Calculated properties

- Rb2K2Mg2SnSi [Amm2]: GGA-PBEsol volume 37.6 Å³/atom
- SrPtSi₃ [I4mm, #107]: PET-OMat-S (machine-learned potential) volume 18.8 Å³/atom
- TiSb3P [Pm], +1% uniaxial strain along [010]: r²SCAN volume 24.2 Å³/atom
- Zr2GeSb3 [P-4m2]: r²SCAN volume 22.7 Å³/atom
- C₆H₈B₂O₄ [P1̄, #2]: r²SCAN+D3(BJ) volume 8.7 Å³/atom; vs experimental value: volume = 9.30 Å³/atom (293 K, diffraction)
- Na₂Sn₂O₅ [C2/m, #12]: MACE-MPA-0 (machine-learned potential) volume 16.9 Å³/atom
- MgSc₂GeN₄ [I4̄2m, #121], -1.5% uniaxial strain along [100]: MACE-MPA-0 (machine-learned potential) volume 13.5 Å³/atom
- Hf₂IrSi₂ [C2/m, #12]: GGA-PBEsol volume 16.3 Å³/atom
- Li₂SiS₂Se [Imm2, #44]: PET-OMAD-S (machine-learned potential) volume 20.1 Å³/atom
- Na2PbZn2S4 [C2/m]: GGA-PBEsol volume 22.7 Å³/atom
- NaIn₄I₅ [R3̄m, #166], +1.2% biaxial strain in the (0001) plane: r²SCAN volume 41.1 Å³/atom
- α-Ta₃Ge: PET-OMAD-S (machine-learned potential) volume 17.0 Å³/atom